Ca2CoNiN2 (Pmmm), neutral He interstitial, 24-atom cell / DFT (r2SCAN) / largest shift of a host atom 0.463 Å
Ta2GaC MAX phase (P63/mmc), Ni substituting for Ga, 1 in 8 / DFT (r2SCAN) / lattice constant a 3.108 Å / lattice constant c 13.49 Å / mean distance from the doped site to its 12 nearest neighbours 2.942 Å / change in volume per atom -0.447 %
WTaGe (#157), niobium substituting for tantalum (NbTa), site fraction 1/9 / rev-vdW-DF2 / density of states within about 0.4 eV of the Fermi level 0.419 states/eV per atom
Pb$_3$NiY$_5$ (#193), neutral lead-on-yttrium antisite (PbY) (8-fold site), 36-atom supercell / r²SCAN+rVV10 / density of states within about 0.4 eV of the Fermi level 0.604 states/eV per atom
In8P4As3Sb (Cm), Cd substituting for In (site 7 of 8), 1 in 16 / PET-OMat-S+D3(BJ) (machine-learned potential) / substitution energy 0.5 eV
TiSiC2 (P63mc), Sb substituting for Ti, 1 in 8 / DFT (r2SCAN) / lattice constant a 3.192 Å / lattice constant c 10.76 Å / mean distance from the doped site to its 4 nearest neighbours 2.104 Å / change in volume per atom 1.322 %
Ca4MgCdP2As2 (Cm) / PET-MAD-S 1.6 (machine-learned potential) / transverse speed of sound in a polycrystal 3.107 km/s / elastic Debye temperature 352.6 K
SrLi$_4$As$_2$ (#166), (11$\bar{2}$0) surface plane, 10.9 Å thick film / DFT (r2SCAN) / calculated smallest direct gap 1.450 eV
D019 YMg$_3$, aluminum substituting for magnesium (AlMg), site fraction 1/18 / PET-OMat-S (machine-learned potential) / substitution energy -0.5 eV
NbO$_2$I, 2D sheet / DFT (PBEsol) / ionization potential 5.6 eV
Zr$_3$S$_2$Se$_4$ (#12) / SevenNet-0+D3(BJ) (machine-learned potential) (remark: without LO-TO splitting) / highest zone-center phonon 303 cm-1
Mo$_2$W$_2$Nb$_3$ (#166), (10$\bar{1}$1) surface plane, 11.5 Å thick film / hybrid DFT (HSE06) / calculated band gap 0.0 eV
CuCaF$_5$ (#15), oxygen substituting for fluorine (OF) (site 1 of 3), dopant: O, 5% / PBEsol+DMFT (remark: not the ground state) / largest lasting moment of a d shell in the paramagnet 1.798 μB / largest instantaneous moment of a d shell 1.845 μB
MAX-phase GaTi$_2$C, copper substituting for titanium (CuTi), site fraction 1/16 / r²SCAN+SOC (remark: doubtful: it includes the strain energy of another functional's geometry) / substitution energy 3.7 eV
Zn$_3$Cd$_4$MgS$_8$ (#6), mercury substituting for cadmium (HgCd) (site 3 of 4), site fraction 1/8 / RS-DDH / calculated widest gap near the Fermi level 2.533 eV / calculated gap between filled and empty levels 2.533 eV
MoTi$_4$ (#87), (100) surface plane, 7.2 Å thick film / DFT (PBEsol) / surface energy 2.4 J/m2
AgCuAl3 (P-3m1), In substituting for Ag, 1 in 8 / BEEF-vdW / density of states within about 0.4 eV of the Fermi level 0.325 states/eV per atom
IrFe$_7$ (#123), manganese substituting for iridium (MnIr), site fraction 1/4 / DFT (r2SCAN) / lattice constant a 4.103 Å / lattice constant c 5.797 Å / mean distance from the doped site to its 8 nearest neighbours 2.531 Å / change in volume per atom -0.062 %
Al$_2$BaS$_2$Se$_2$ (#66) / DFT (PBEsol) / bulk modulus 34 GPa
SnCdPb$_2$S$_4$ (#25), neutral tin-on-lead antisite (SnPb) (site 1 of 2), 32-atom simulation cell, with respect to the elemental phases / AM05 (remark: doubtful: it includes the strain energy of another functional's geometry) / formation energy 0.2 eV
MoWO$_6$ (#6), nitrogen substituting for oxygen (NO) (site 1 of 6), site fraction 1/24 / r²SCAN+rVV10 (remark: doubtful) / net spin moment of the cell 0.997 μB / largest spin moment on one atom 0.581 μB
cubic BZO, rhodium substituting for zirconium (RhZr), site fraction 1/7 / GAM / net spin moment of the cell 0.999 μB / largest spin moment on one atom 0.588 μB
Lu$_3$Al$_5$O$_{12}$ (lutetium aluminum garnet) (#230) / hybrid DFT (HSE06) / formation energy -3.4 eV/atom
Y$_8$Ge$_5$Sn (#82) / r²SCAN+D3(BJ) / density of states within about 0.4 eV of the Fermi level 0.384 states/eV per atom
Sn$_2$Ca, (10$\bar{1}$0)-oriented film, roughly 12 angstroms thick / hybrid DFT (HSE06) / calculated band gap 0.0 eV
CsCl-type ruthenium aluminide / DFT (r2SCAN) / lattice constant a 2.983 Å / density 8.013 g/cm³ / mean distance to the nearest neighbour 2.583 Å / mean distance from Ru to its 8 nearest neighbours 2.583 Å [experiment: a = 2.992 Å (quoted from Fleischer et al.), density 7.87 g/cm³ (CsCl type (B2), theoretical density)]
AgPd$_4$Sc$_3$ (#166), lanthanum substituting for scandium (LaSc) (8-fold site), site fraction 1/12 / r²SCAN+SOC / density of states within about 0.4 eV of the Fermi level 0.554 states/eV per atom
Ti$_8$Si$_2$C$_3$N (#8) / vdW-DF3-opt2 / density of states within about 0.4 eV of the Fermi level 0.490 states/eV per atom
Fe6GaGe (Fm-3m) / PBEsol+DMFT / largest lasting moment of a d shell in the paramagnet 1.741 μB / largest instantaneous moment of a d shell 2.306 μB
ZnPtSr (#129), (100) surface plane, 4.3 Å thick film / GAM / density of states within about 0.2 eV of the Fermi level 0.311 states/eV per atom
Pd$_4$Ru$_3$FeSc$_8$ (#139) / WC (remark: doubtful) / density of states within about 0.4 eV of the Fermi level 0.390 states/eV per atom
Ir2CuAl4 (R-3m), (10-11) surface, 10.8 Å film / DFT (r2SCAN) / surface energy 2.1 J/m2